First-principles data

- TiTaRu2 in P4/mmm, no. 123: r2SCAN unit-cell edge length a 3.093 angstrom, unit-cell edge length c 6.283 angstrom, density 11.91 g/cm³, mean distance to the closest neighbouring atom 2.678 angstrom
- TiRuAl in I4mm, no. 107: r2SCAN longitudinal sound velocity vl (polycrystalline) 6.690 km s⁻¹, transverse sound velocity vt of the polycrystalline aggregate 3.737 km s⁻¹, ΘD (elastic) 505.8 K
- zinc-blende InP in F-43m, +1% uniaxial strain along [111]: Vashishta (force field) frequency of the lowest Γ-point optical mode (negative values denote imaginary frequencies) 315.1 cm⁻¹
- CsCl-type ScAg: optB86b-vdW (remark: without LO-TO splitting) maximum zone-center phonon frequency (no LO-TO splitting) 166 cm⁻¹
- TiS in P63/mmc: PBEsol C13 108.8 GPa, C33 328.6 GPa, C44 181.8 GPa, Poisson's ratio νH in the Hill approximation 0.223, longitudinal sound velocity vl (polycrystalline) 7.946 km s⁻¹, transverse sound velocity vt of the polycrystalline aggregate 4.743 km s⁻¹
- rocksalt SrS: PBE atomic volume 28.0 Å^3/atom; vs experimental value: volume 27.14 Å³/atom (diffraction)
- ordered Ge0.5Si0.5C in P-4m2, no. 115, +1% uniaxial strain parallel to [001]: GFN1-xTB (tight binding) average electron effective mass 0.39 m₀
- B2 CsCl, at 6 GPa: PET-OMAD-S (machine-learned potential) longitudinal sound velocity vl (polycrystalline) 3.898 km s⁻¹, transverse sound velocity vt of the polycrystalline aggregate 2.127 km s⁻¹, ΘD (elastic) 233.9 K; vs experimental value: CsCl (CsCl type, Pm-3m) at ambient pressure: longitudinal speed of sound 2.82 km/s (286 K, Hill average from single-crystal constants, ultrasonic pulse), transverse speed of sound 1.586 km/s (298 K, Hill average from single-crystal constants, ultrasonic pulse); CsCl (Pm-3m) at ambient pressure: Debye temperature 166 K